Simulation summary

- monoclinic Ba3SrCo4O12 [#6]: r2SCAN meta-GGA (remark: doubtful: it includes the strain energy of another functional's geometry) formation energy -2.04 eV per atom
- alpha-Ta2C [P-3m1]: DFT (PBEsol) formation energy -0.67 eV per atom [measured: formation enthalpy -210 kJ/mol, or -0.72 eV/atom (298.15 K)]
- tetragonal In4AsP2N [#111]: PET-MAD-S 1.6 (machine-learned potential) formation energy -0.20 eV per atom
- cubic Fe2CoRh [#225]: PET-OMat-S (machine-learned potential) formation energy 0.00 eV per atom
- WReS3Te [P21/m], sheet, 1 layer: PET-OMat-S (machine-learned potential) (remark: doubtful: it includes the strain energy of another functional's geometry) formation energy -0.43 eV per atom
- spinel magnesium gallium oxide: PBE+D3 (remark: doubtful: it includes the strain energy of another functional's geometry) formation energy -2.22 eV per atom
- rhombohedral Na2TaNbO6 [#146]: DFT (PBE) formation energy -2.60 eV per atom
- In5P2As2Sb [I-4m2]: DFT-LDA formation energy -0.16 eV per atom
- vacancy-ordered double perovskite Cs2SnCl6 [Fm-3m]: DFT-LDA (remark: doubtful: it includes the strain energy of another functional's geometry) formation energy -1.74 eV per atom
- monoclinic Ti4CN3 [#12]: DFT-LDA formation energy -1.96 eV per atom
- C40 tantalum digermanide: PET-MAD-S 1.6 (machine-learned potential) formation energy -0.19 eV per atom
- trigonal InAlAsSb [#156]: PET-MAD-S 1.6 (machine-learned potential) formation energy -0.34 eV per atom
- triclinic SbI3F8 [#2]: SevenNet-0+D3(BJ) (machine-learned potential) formation energy -1.66 eV per atom
- orthorhombic ordered Cd0.25Zn0.75O [#38]: MACE-MPA-0+D3(BJ) (machine-learned potential) formation energy -1.41 eV per atom
- TlIn2I3, 2D slab: PET-OMAD-S (machine-learned potential) formation energy -0.53 eV per atom
- monoclinic Ti6CN5 [#10]: DFT (PBEsol) formation energy -1.80 eV per atom
- orthorhombic ordered Ga0.5Al0.5P [#26]: r2SCAN+D3(BJ) (remark: doubtful: it includes the strain energy of another functional's geometry) formation energy -0.61 eV per atom
- monoclinic ordered InAs0.6Sb0.4 [#8]: PBEsol+D3(BJ) formation energy -0.08 eV per atom
- YPb2TaO6 [Amm2]: r2SCAN meta-GGA (remark: doubtful: it includes the strain energy of another functional's geometry) formation energy -2.53 eV per atom
- orthorhombic LaYTe6 [#38], 2D slab, 1 layer: PBE+D3(BJ) formation energy -0.97 eV per atom
- Al3GaAs4 [P-43m]: r2SCAN meta-GGA formation energy -0.59 eV per atom
- PtTe2 [P-3m1]: DFT (PBE) formation energy -0.39 eV per atom [measured: formation enthalpy -81 kJ/mol, or -0.28 eV/atom (powder, 298.15 K, calorimetry)]
- tetragonal YZnAsO [#129]: DFT-LDA (remark: doubtful: it includes the strain energy of another functional's geometry) formation energy -2.02 eV per atom
- monoclinic W2Re2S4Te3Se [#6]: PET-OMat-S (machine-learned potential) (remark: doubtful: it includes the strain energy of another functional's geometry) formation energy -0.28 eV per atom